{"compound": "YRhPdSb", "space_group": "P4/nmm", "method": "r2SCAN meta-GGA", "largest atomic moment [μB]": 0.44, "magnetisation [T]": 0.08, "size of the spin polarisation at Fermi level [%]": 19, "lead of parallel spins over the best other order [meV per magnetic atom]": 11}
{"compound": "MgFe2PdO6", "space_group": "R3", "method": "r2SCAN+U", "largest atomic moment [μB]": 3.92, "lead of parallel spins over the best other order [meV per magnetic atom]": -19}
{"compound": "SrTcO3", "space_group": "Pnma", "method": "r2SCAN meta-GGA", "largest atomic moment [μB]": 1.49, "magnetisation [T]": 0.00, "lead of parallel spins over the best other order [meV per magnetic atom]": -349, "measured": "ordered moment = 2.13 μB (for Tc, at a low temperature)"}
{"compound": "Ni3O4", "space_group": "C2/m", "method": "r2SCAN+U", "largest atomic moment [μB]": 1.68, "magnetisation [T]": 0.00, "size of the spin polarisation at Fermi level [%]": 100, "lead of parallel spins over the best other order [meV per magnetic atom]": -40}
{"compound": "CoBeB", "space_group": "P-62m", "method": "r2SCAN meta-GGA", "largest atomic moment [μB]": 0.87, "magnetisation [T]": 0.00, "size of the spin polarisation at Fermi level [%]": 0.00, "lead of parallel spins over the best other order [meV per magnetic atom]": -9}
{"compound": "SrCaCo2N2", "space_group": "P4/mmm", "method": "r2SCAN meta-GGA", "largest atomic moment [μB]": 1.36, "magnetisation [T]": 0.00, "lead of parallel spins over the best other order [meV per magnetic atom]": -326}
{"compound": "Ni2H", "space_group": "Pnnm", "method": "r2SCAN meta-GGA", "largest atomic moment [μB]": 0.38, "magnetisation [T]": 0.36, "size of the spin polarisation at Fermi level [%]": 72, "lead of parallel spins over the best other order [meV per magnetic atom]": 4}
{"compound": "CsCrVO3F3", "space_group": "Pnma", "method": "r2SCAN+U", "remark": "the magnetic order is undecided", "largest atomic moment [μB]": 2.37, "magnetisation [T]": 0.27, "lead of parallel spins over the best other order [meV per magnetic atom]": 1}
{"compound": "Rb2CoO4", "space_group": "Pnma", "method": "r2SCAN+U", "largest atomic moment [μB]": 0.54, "magnetisation [T]": 0.00, "lead of parallel spins over the best other order [meV per magnetic atom]": -2}
{"compound": "infinite-layer LaNiO2", "method": "r2SCAN+U", "largest atomic moment [μB]": 1.07, "magnetisation [T]": 0.00, "size of the spin polarisation at Fermi level [%]": 0.00, "lead of parallel spins over the best other order [meV per magnetic atom]": -50}
{"compound": "MnPtO4", "space_group": "P2/c", "method": "r2SCAN+U", "largest atomic moment [μB]": 2.58, "magnetisation [T]": 0.00, "lead of parallel spins over the best other order [meV per magnetic atom]": -8}
{"compound": "YWMoO6", "space_group": "P312", "method": "r2SCAN meta-GGA", "largest atomic moment [μB]": 1.52, "magnetisation [T]": 0.00, "lead of parallel spins over the best other order [meV per magnetic atom]": -13}